Calculations on hexagonal strontium nickelate (space group P6<sub>3</sub>/mmc, hexagonal) (+1.6% biaxial strain in the (11-20) plane) with r²SCAN+SOC yield an average volume per atom of 12.1 Å³/atom.
With SCAN+rVV10, we obtain for tetragonal Ca<sub>4</sub>SbSe<sub>2</sub>Cl (space group I4/mmm, tetragonal) (on the lattice of Ca4AsSe2Cl) a calculated minimum vertical band gap of 1.320 eV.
Calculations on CsMg3ZnPAs2 (space group Pmm2) with PBEsol+D3(BJ) yield a calculated minimum vertical band gap of 1.047 eV.
Calculations on orthorhombic copper zinc germanium sulfide (space group Pmn2<sub>1</sub>, orthorhombic) (at 12 GPa) with HSE06 hybrid DFT yield a unit-cell edge length a of 7.123 Å, a unit-cell edge length b of 6.241 Å, a unit cell dimension c of 5.980 Å, a density of 4.914 g/cc, a mean nearest-neighbour distance of 2.184 Å and an average distance from the Zn site to its 4 nearest neighbors of 2.260 Å. When Cu2ZnGeS4 (orthorhombic wurtz-stannite, Pmn21) at ambient pressure is measured, the density is 4.37 g/cm³ (observed). When Cu2ZnGeS4 (Pmn21) is measured, a = 7.509, b = 6.479, c = 6.192 Å (powder, on the paper's own axes).
With MACE-MPA-0 (machine-learned potential), we obtain for tetragonal HfCdGa<sub>2</sub> (space group P4/mmm, tetragonal) (on the lattice of HfZnGa2) a Hill-averaged shear modulus G<sub>H</sub> of 81.88 GPa, an E<sub>Hill</sub> of 215.2 GPa, an elastic stiffness c11 of 277.5 GPa, an elastic stiffness c12 of 166.3 GPa, an elastic stiffness c13 of 145.7 GPa and an elastic stiffness c33 of 270.3 GPa.
Calculations on tetragonal CaAg<sub>2</sub>GeS<sub>4</sub> (space group I-42m, tetragonal) with PET-MAD-S 1.6 (machine-learned potential) yield an E<sub>form</sub> of -0.84 eV/atom.
With DFT-LDA, we obtain for monoclinic C<sub>6</sub>H<sub>3</sub>Cl<sub>3</sub> (space group C2/c, monoclinic) (at 2 GPa) a calculated minimum vertical band gap of 3.242 eV.
Calculations on orthorhombic chrome carbide (space group Cmcm, orthorhombic) (+1.2% uniaxial strain along [010]) with DFT-LDA yield a D(E) averaged from about 0.2 eV below to about 0.2 eV above E<sub>F</sub> of 0.710 states/eV per atom.
With optB88-vdW, we obtain for tetragonal Ca<sub>2</sub>Cu<sub>6</sub>P<sub>5</sub> (space group I4/mmm, tetragonal) (-0.8% biaxial strain in the (001) plane) a D(E) averaged from about 0.4 eV below to about 0.4 eV above E<sub>F</sub> of 0.205 states/eV per atom.
Calculations on triclinic C<sub>18</sub>H<sub>16</sub>N<sub>4</sub>O<sub>2</sub> (space group P-1, triclinic) (at 2 GPa) with optB86b-vdW (remark: doubtful) yield an electron band mass of 6.25 m_e.
Calculations on tetragonal Sc<sub>2</sub>Pt<sub>8</sub>Bi (space group P4/mmm, tetragonal) with SevenNet-l3i5 (machine-learned potential) yield an E<sub>form</sub> of -0.78 eV/atom.
Calculations on tetragonal Mg<sub>2</sub>Y<sub>3</sub> (space group P4/mmm, tetragonal) (at 1.5 GPa) with HSE06 hybrid DFT yield a D(E) averaged from about 0.2 eV below to about 0.2 eV above E<sub>F</sub> of 0.797 states/eV per atom.
With r2SCAN meta-GGA, we obtain for Hf10In6N (space group P-31m) a D(E) averaged from about 0.4 eV below to about 0.4 eV above E<sub>F</sub> of 0.683 states/eV per atom.
With MACE-MPA-0 (machine-learned potential), we obtain for monoclinic La<sub>4</sub>SnSbTe<sub>2</sub> (space group P2/m, monoclinic) (on the lattice of La4SnAsTe2) a Hill-averaged shear modulus G<sub>H</sub> of 27.68 GPa, an E<sub>Hill</sub> of 71.52 GPa, a Hill-averaged Poisson ratio of 0.292, a longitudinal sound velocity v<sub>l</sub> (polycrystalline) of 3.810 km/s, a transverse sound velocity v<sub>t</sub> of the polycrystalline aggregate of 2.064 km/s and a Debye temperature from elastic constants of 212.5 K.
With HSE06 hybrid DFT, we obtain for monoclinic Mo<sub>6</sub>MnFeAl<sub>4</sub>C<sub>4</sub> (space group Cm, monoclinic) a calculated band gap E<sub>g</sub> of 0.00 eV.
Calculations on tetragonal Cu<sub>2</sub>RhAl<sub>3</sub> (space group P4/mmm, tetragonal) with DFT-LDA (remark: doubtful: it includes the strain energy of another functional's geometry) yield an E<sub>form</sub> of -0.50 eV/atom.
Calculations on PdIn2 (space group I4/mcm) with MACE-MPA-0 (machine-learned potential) yield a Hill-averaged shear modulus G<sub>H</sub> of 25.15 GPa, an E<sub>Hill</sub> of 67.10 GPa, an elastic stiffness c11 of 104.4 GPa, an elastic stiffness c12 of 62.34 GPa, an elastic stiffness c13 of 44.81 GPa and an elastic stiffness c33 of 97.23 GPa.
With r²SCAN+SOC, we obtain for rhombohedral Pb<sub>4</sub>MgS<sub>2</sub>Se<sub>3</sub> (space group R-3m, rhombohedral) (remark: doubtful: the gap is so narrow that the bands may be inverted) a direction-averaged hole mass m<sub>h</sub> (harmonic mean) of 0.092 m_e.
With PET-OMat-S (machine-learned potential), we obtain for tetragonal Ru<sub>2</sub>Ni<sub>2</sub>Cu<sub>2</sub>AlGa (space group P4mm, tetragonal) an E<sub>form</sub> of -0.13 eV/atom.
Calculations on Co2Cu4AgTi (space group Pmm2) with EAM (force field) (remark: without LO-TO splitting) yield a highest Γ-point phonon frequency of 291 1/cm.
Calculations on monoclinic HfSnPt<sub>2</sub>Te<sub>8</sub> (space group P2/m, monoclinic) with r²SCAN+rVV10 yield an average distance from the Te site to its 3 nearest neighbors of 2.815 Å.
Calculations on C6H5N3OS (space group P21) (at 2 GPa) with r²SCAN+D3(BJ) yield a unit-cell edge length a of 7.609 Å, a unit-cell edge length b of 3.516 Å, a unit cell dimension c of 11.17 Å, a density of 1.875 g/cc, a mean nearest-neighbour distance of 1.218 Å and a shortest S–X distance (X in the first shell) of 1.630 Å.
With r2SCAN meta-GGA, we obtain for Co5In2Ni (space group R3m) (remark: doubtful: the average over energy may be far from the value at the Fermi level itself, and can even change the other way) a D(E) averaged from about 0.2 eV below to about 0.2 eV above E<sub>F</sub> of 0.746 states/eV per atom.
With HSE06 hybrid DFT, we obtain for NaCl-type strontium oxide (+3% biaxial strain in the (110) plane) a calculated minimum vertical band gap of 4.853 eV, a direction-averaged hole mass m<sub>h</sub> (harmonic mean) of 0.912 m_e, a strain energy E<sub>s</sub> of 17.99 meV per atom and a mean in-plane normal stress in the tension-positive convention of 5.435 GPa. In the lab, SrO (Fm-3m) shows a smallest direct gap of 5.79 eV (at X, at an unstated temperature, by optical measurements, on a single crystal).